Simulation summary

With DFT (PBEsol), we obtain for trigonal Co₃Ru₄Cu₅ [P3m1, #156] a net moment of 0.40 μB per atom. With SOGGA, we obtain for tetragonal Sc₂MnAgC [P4/mmm, #123] (remark: not the ground state) a net moment of 0.30 μB per atom. With HSE06 hybrid DFT, we obtain for rhombohedral MgCr₂TaO₆ [R3, #146] a net moment of 0.50 μB per atom. Calculations on Ni6InO8 [Fm-3m] with r2SCAN meta-GGA yield a net moment of 0.07 μB per atom. With HSE03, we obtain for monoclinic TiCr₂MnO₈ [Cm, #8] a net moment of 0.58 μB per atom. With DFT (PBEsol), we obtain for tetragonal MnNi₅Ga₂ [I4/mmm, #139] (remark: not the ground state) a net moment of 0.59 μB per atom. Calculations on MnSeO4 [Cmcm] (-2.25% biaxial strain in the (001) plane, other dimensions held) with revTPSS yield a net moment of 0.83 μB per atom. With HSE06 hybrid DFT, we obtain for monoclinic MnAu₃Ga [P2₁/m, #11] (ferromagnetic) a net moment of 0.91 μB per atom. With HSE06 hybrid DFT, we obtain for tetragonal BaMn₂Al₂ [I4/mmm, #139] a net moment of 0.00 μB per atom. With OFR2, we obtain for USn [Pm-3m] a net moment of 1.73 μB per atom. Calculations on rhombohedral MnIr₂Ga₄ [R-3m, #166] with r2SCAN meta-GGA yield a net moment of 0.49 μB per atom. With AM05+SOC, we obtain for Pd2Ni2Al [I4/mmm] a net moment of 0.21 μB per atom. With vdW-DF-cx, we obtain for monoclinic Ba₂MnB₂O₆ [C2/m, #12] (ferromagnetic) a net moment of 0.45 μB per atom. Calculations on LaMnSb2 [P4/nmm] with PBEsol+SOC yield a net moment of 0.00 μB per atom. Calculations on tetragonal chromium(II) oxide [P4₂/mmc, #131] with DFT (PBEsol) yield a net moment of 0.00 μB per atom. Calculations on tetragonal K₂VFCl₄ [P4/mmm, #123] with OFR2 yield a net moment of 0.25 μB per atom. Calculations on cubic Nb₄Ti₄Ru₄Al₃Ga [P-43m, #215] with HSE06 hybrid DFT yield a net moment of 0.50 μB per atom. Calculations on hexagonal FePdS₂ [P-6m2, #187] (at 4 GPa) with DFT (PBEsol) (remark: doubtful) yield a net moment of 0.21 μB per atom. Calculations on triclinic Ni₁₂AlAgCu₂ [P-1, #2] (-1.5% (010) biaxial strain) with DFT (PBEsol) yield a net moment of 0.30 μB per atom. With AM05, we obtain for tetragonal MnPt₃ [P4/mmm, #123] a net moment of 0.00 μB per atom. As measured, MnPt3 (Pm-3m) has a net moment of 1.01 μB/atom (give or take 0.08, on a bulk sample). Calculations on tetragonal InFeRh₄Al₂ [P4/mmm, #123] with r²SCAN+rVV10 (remark: not the ground state) yield a net moment of 0.56 μB per atom. With r²SCAN+rVV10, we obtain for trigonal Ba₃FeTa₂O₉ [P-3m1, #164] (-3% (0001) biaxial strain) a net moment of 0.27 μB per atom. Calculations on tetragonal UNTe [P4/nmm, #129] with LDA (VWN) yield a net moment of 0.33 μB per atom. With OFR2, we obtain for tetragonal Mn₃FePt₂ [P4/mmm, #123] a net moment of 1.88 μB per atom. With HLE17, we obtain for MnPd8 [I4/mmm] a net moment of 0.71 μB per atom. Calculations on Ni2In-type MnFeGe [P63/mmc] (+2% uniaxial strain along [1-100]) with DFT (PBEsol) yield a net moment of 0.91 μB per atom. Calculations on orthorhombic Co₃Cu₅ [Pmm2, #25] with r2SCAN meta-GGA yield a net moment of 0.68 μB per atom. Calculations on orthorhombic CaLaIrCo [Amm2, #38] with vdW-DF-cx yield a net moment of 0.16 μB per atom. Calculations on rhombohedral CaSc₂FeSe₆ [R-3, #148] with DFT (PBEsol) yield a net moment of 0.18 μB per atom. With r2SCAN meta-GGA, we obtain for orthorhombic MoPt₂Co [Cmcm, #63] a net moment of 0.45 μB per atom. Calculations on trigonal Mn₆CN₂ [P-31m, #162] (at 10 GPa) with optB88-vdW yield a net moment of 1.07 μB per atom. Calculations on tetragonal MnCo₂Al₃ [P4/mmm, #123] with AM05 yield a net moment of 0.30 μB per atom.